Compound & Symmetry & Case & Theory & Remark & Result & experimental value \\
\hline
tetragonal Pb₂SnZrO₆ & P4/mmm & - & PBEsol & - & CBM effective mass 0.26 m_0 & - \\
SnGeSiO6 & P2 & - & r2SCAN & - & mean atomic volume 17 Å3/atom & - \\
cubic Pt (platinum) & Fm3̄m & - & EAM (force field) & - & mean atomic volume 15 Å3/atom & volume = 15.08 Å³/atom (diffraction) \\
orthorhombic VSeNbO₆ & Ima2 & - & PBE+U & - & formation energy -2.2 eV atom⁻¹ & - \\
beta-sodium thiophosphate & - & - & PBEsol & - & G_Hill 4.71 GPa; Hill Young's modulus E_H 13.33 GPa; C11 50.81 GPa; C12 14.25 GPa; C44 0.95 GPa & - \\
trigonal Al₂InN₃ & P3̄m1 & - & r2SCAN & - & calculated direct gap E_g,dir 3.504 eV & - \\
Cr3Se4 & - & sheet, +2% uniaxial strain along a shortest lattice vector & LDA & - & work function φ 5.2 eV & - \\
orthorhombic NaSrCrO₃ & Cmce & - & PBE+U & - & formation energy -2.3 eV atom⁻¹ & - \\
SnZnS2 & - & sheet & PBE & doubtful & VBM depth below vacuum 6.3 eV & - \\
wurtzite HgTe & P63mc & started as Cmc21 & PBE+D3 & - & ΔE relative to the WZ phase 0.00 meV per atom & - \\
Pb2TiSnO6 & Fm-3m & - & PBE & - & G_Hill 35.80 GPa; Hill Young's modulus E_H 99.90 GPa; C11 262.9 GPa; C12 106.7 GPa; C44 19.95 GPa & - \\
Tl2Ga2Se3Te & P3m1 & - & rev-vdW-DF2 & - & density of states within about 0.4 eV of the Fermi energy 0.122 states/eV per atom & - \\
tetragonal TiAlN₂ & P4/mmm & - & PBEsol & - & lowest optical phonon frequency at Γ (imaginary shown as negative) 283.2 cm^-1 & - \\
tetragonal TiO₂ (titanium dioxide) & I4̄2d & on the lattice of SnO2 & PBEsol & - & average nearest-neighbour interatomic distance 1.802 angstrom; mean bond length between the Ti site and its 4 nearest neighbours 1.802 angstrom & - \\
Ba2AlTaO6 & Fm-3m & - & PBEsol & - & lowest optical phonon frequency at Γ (imaginary shown as negative) 135.1 cm^-1; relative permittivity ε_r (electronic contribution, averaged over directions) 4.712; long-wavelength index of refraction (isotropic average) 2.171; linear birefringence (e-ray index minus o-ray index) 0.000 & - \\
rhombohedral MoTiN₂ & R3m & - & PET-OMAD-S (machine-learned potential) & without LO-TO splitting & highest-frequency Γ mode without LO–TO splitting 822 cm^-1 & - \\